DFT (LDA) gives monoclinic Al2GaSb3 in Cm (Cm order) (remark: doubtful: it includes the strain energy of another functional's geometry) an E_form of -0.1 eV/atom. PBE+U gives tetragonal MoW3S12 in P4 an electron effective mass m* of 0.38 m0. DFT (LDA) predicts that Cs4WTeO6 in P3 (+2.25% shear strain between [1-100] and [11-20]) has an average nearest-neighbor distance of 2.203 Å, a min. O–1NN distance of 1.777 Å and a distance from oxygen to the furthest atom in its first coordination sphere of 1.871 Å. PET-MAD-S 1.6 (machine-learned potential) gives rhombohedral AlScO3 in R3m (+2% uniaxial strain along [11-20], other dimensions held) a strain-induced change in total energy of 3.944 meV per atom and a uniaxial stress σ (positive in tension) of 5.976 GPa. DFT-PBEsol gives rhombohedral TaTiC2 in R-3m a theoretical density of 10.03 g/cm3, an average nearest-neighbor distance of 2.181 Å, a lattice parameter a of 3.097 Å, a c-axis length of 15.12 Å and an average of the 6 shortest interatomic distances from the Ti site of 2.174 Å. Tersoff (force field) gives GeSi5 in P2/m (at 2 GPa) a volume of 20 Å³ per atom. LAK predicts that tetragonal NiCoSi4 in P4/mmm has a density of states within about 0.2 eV of the Fermi energy of 0.172 states/eV per atom. DFT-r2SCAN gives rhombohedral InPdAg2Au in R3m (-1.2% biaxial strain in the (0001) plane) a lattice parameter a of 2.992 Å, a c-axis length of 34.33 Å, a theoretical density of 11.87 g/cm3, an average nearest-neighbor distance of 2.825 Å, a min. Au–1NN distance of 2.903 Å and a distance from gold to the furthest atom in its first coordination sphere of 2.992 Å. DFT-r2SCAN gives tetragonal YNaAsBr in P4/mmm a lowest zone-center optical phonon frequency (negative if imaginary) of 70.74 cm^-1. PET-OMAD-S (machine-learned potential) predicts that monoclinic Hf8C3N3 in C2/m (-2% biaxial strain in the (001) plane) has a strain-induced change in total energy of 14.75 meV per atom and a mean in-plane stress (negative in compression) of -9.123 GPa. DFT-PBEsol predicts that tetragonal GaAl2BAs4 in P-42m has a harmonic average of the effective mass of holes over crystal directions of 0.177 m0. HSE06@PBE predicts that trigonal Mo2AlKO8 in P-3m1 (-2.4% biaxial strain in the (0001) plane) has a calculated lowest direct bandgap of 5.681 eV. GW (G0W0 from PBE) gives GaAl2N3 in P3m1 (+1.5% biaxial strain in the (10-10) plane, other dimensions held) a calculated band gap Eg of 4.1 eV. When GaAl2N3 (alloy, P63mc) is measured, the band gap is 4.87 eV (film, optical transmittance and reflectance). DFT-PBEsol predicts that YMn6Sn6 in P6/mmm has a volume of 17 Å³ per atom. MACE-MPA-0+D3(BJ) (machine-learned potential) predicts that TaNbP2 in Imm2 (+3% uniaxial strain along [010]) has a strain-induced change in total energy of 13.31 meV per atom and a uniaxial stress σ (positive in tension) of 9.239 GPa. DFT-r2SCAN predicts that orthorhombic Ni6Pd3Fe2Mn in Pmm2 (+2.4% biaxial strain in the (001) plane) has a density of states within about 0.4 eV of the Fermi energy of 0.556 states/eV per atom, a spin polarization around the Fermi energy of -49.53 % and a largest local magnetic moment (spin contribution) of 3.789 Bohr magnetons. DFT-PBEsol predicts that Cd2ZnTe3 in Cc has an E_form of -0.4 eV/atom. DFT-PBEsol gives monoclinic Al5Co4NbTi2 in Pm (-0.75% biaxial strain in the (100) plane) a calculated band gap Eg of 0.0 eV. DFT-PBE gives monoclinic Ti2HfN3 in C2/c a theoretical density of 8.432 g/cm3, an average nearest-neighbor distance of 2.152 Å, a lattice parameter a of 5.335 Å, a unit cell dimension b of 9.262 Å, a c-axis length of 5.344 Å and a β (conventional cell) of 109.4 deg. DFT-PBEsol predicts that Ti3AlN in Pm-3m (at 1.5 GPa) has a lattice parameter a of 4.076 Å, a theoretical density of 4.527 g/cm3 and an average nearest-neighbor distance of 2.207 Å. As measured, Ti3AlN (cubic, Pm-3m) at ambient pressure has a = 4.112 Å. PET-MAD-S 1.6 (machine-learned potential) gives ZrTaSi2 in R-3m an incompressibility of 139 GPa. mBJ gives monoclinic Mo4S5Se3 in Cm (-3.6% biaxial strain in the (100) plane) a harmonic average of the effective mass of holes over crystal directions of 1.091 m0. GFN1-xTB (tight binding) predicts that monoclinic GeSi2N4 in P2_1/m (+4.5% shear strain between [010] and [100]) has a calculated lowest direct bandgap of 3.843 eV. MACE-MPA-0 (machine-learned potential) gives orthorhombic Zn2MgSe3 in Imm2 (remark: without LO-TO splitting) a highest phonon wavenumber at q = 0 (without LO–TO splitting) of 270 cm^-1. PET-OMAD-S (machine-learned potential) gives CuAl2-type NiZr2 (+1% biaxial strain in the (001) plane) a strain-induced change in total energy of 1.954 meV per atom and a mean in-plane stress (negative in compression) of 1.767 GPa. DFT (LDA) predicts that Cu3PS4 in Pm (-1.6% biaxial strain in the (001) plane) has a volume of 16 Å³ per atom. As measured, unstrained Cu3PS4 (Pmn21) has a volume of 17.52 Å³/atom (diffraction). DFT-PBE predicts that CuAu-type PtNi (spins ferromagnetic) has a volume of 13 Å³ per atom. DFT-PBE predicts that tetragonal AlScLa2O6 in P4/mmm (at 20 GPa) has a volume of 11 Å³ per atom. DFT (LDA) predicts that orthorhombic GeSi7 in Pmm2 has a Hill-averaged shear modulus GH of 65.09 GPa, a VRH Young's modulus of 158.7 GPa, a ν (Hill average) of 0.219, a HV (empirical estimate) of 9.829 GPa and a longitudinal wave velocity of the polycrystalline aggregate of 8.011 km s⁻¹. DFT-PBE predicts that B2 CeMg in Pm-3m has an incompressibility of 33 GPa. RPBE+SOC gives trigonal YLaO3 in P-3m1 (+3.6% biaxial strain in the (0001) plane, other dimensions held) a strain-induced change in total energy of 35.34 meV per atom and a mean in-plane stress (negative in compression) of 9.195 GPa. TPSS predicts that C49-TiSi2 (+1.5% biaxial strain in the (001) plane, other dimensions held) (remark: doubtful: the average over energy may be far from the value at the Fermi level itself, and can even change the other way) has a density of states within about 0.2 eV of the Fermi energy of 0.271 states/eV per atom.